DFT results

| Formula | Space group | System | measured | Method | Calculated energy band gap [eV] |
|---|---|---|---|---|---|
| tetragonal Al5As4Sb | I-4m2, tetragonal | - | - | B3LYP | 2.4 |
| tetragonal BaSe3 (barium triselenide) | P-421m, tetragonal | - | band gap = 1.6 eV (powder, optical absorption edge) | HSE06 | 1.9 |
| tetragonal YIrP2 | I-4m2, tetragonal | - | - | HSE06 | 0.0 |
| trigonal BaSrZn2In2 | P-3m1, trigonal | - | - | SG4 | 0.0 |
| orthorhombic ScCu4Ga | Cmmm, orthorhombic | - | - | vdW-DF2 | 0.0 |
| ferroelectric orthorhombic hafnia | - | uniaxially strained by -3% along [001] | unstrained HfO2 (amorphous): band gap = 5.7 eV (electron energy loss spectroscopy) | GW (G0W0 from r²SCAN) | 6.3 |
| InAl2AsSb2 | Cm | - | - | optB88-vdW | 0.0 |
| CaC2N2Se2 | C2/c | - | - | HSE06 | 4.1 |